vdW-DF2 run on monoclinic Cr2MnZnF8 (C2/m, #12), neutral Li_i center, 24-site supercell (remark: not the ground state) finished: total spin moment per cell = 25 μB, maximum atom-resolved spin moment = 4.545 μB
r2SCAN run on HfCu4Al (F-43m), Ag substituting for Cu, 1 in 16 finished: cell parameter a = 6.930 Å, average distance from the dopant site to its 6 nearest neighbors = 2.530 Å, atomic volume change ΔΩ/Ω0 = 2.136 %
r2SCAN+SOC run on Pd2Si (Fm-3m) finished: DOS within ~0.2 eV of EF = 0.554 states/eV per atom, mean Fermi speed = 5.795 10⁵ m/s
BEEF-vdW run on SnSi2GeSe8 (C2) finished: mixing energy relative to SnGe3Se8 and SnSi3Se8 in the C2 structure = -6.200 meV per atom
BEEF-vdW run on Cr3Si (Pm-3n), Ge substituting for Cr, 1 in 24 (remark: doubtful: it includes the strain energy of another functional's geometry) finished: substitutional energy = 2.1 eV
r2SCAN+SOC run on trigonal Sc2AuGa3 (P3m1, #156) finished: DOS within ~0.4 eV of EF = 0.264 states/eV per atom
HSE06+D3 run on SiSbSe3 (R-3) finished: atomic volume = 27 A^3/atom
vdW-DF2 run on ζ-Cu10Sn3 (P63/m, #176), Bi_Sn center, 1 in every 6 substituted (remark: doubtful: it includes the strain energy of another functional's geometry) finished: substitutional energy = 0.5 eV
r2SCAN run on tetragonal Sc5Sb4S(110) surface (I4/mmm, #139), 11.4 Å thick film finished: DOS within ~0.2 eV of EF = 0.256 states/eV per atom
r2SCAN+SOC run on tetragonal PdCu2 (I4/mmm, #139), neutral H_i center, supercell size: 27 atoms, chemical potential limit: Pd-rich finished: defect formation energy = 0.2 eV
r2SCAN+D3(BJ)+SOC run on hexagonal BaPd5 (P6/mmm, #191), Sr_Ba center, 1 in every 6 substituted finished: DOS within ~0.4 eV of EF = 0.834 states/eV per atom
r2SCAN run on KAg2FeV2O8 (P-3) (remark: not the ground state) finished: maximum atom-resolved spin moment = 4.048 μB [lab value: ordered moment 3 μB (for Fe, 1.5 K, neutron powder diffraction)]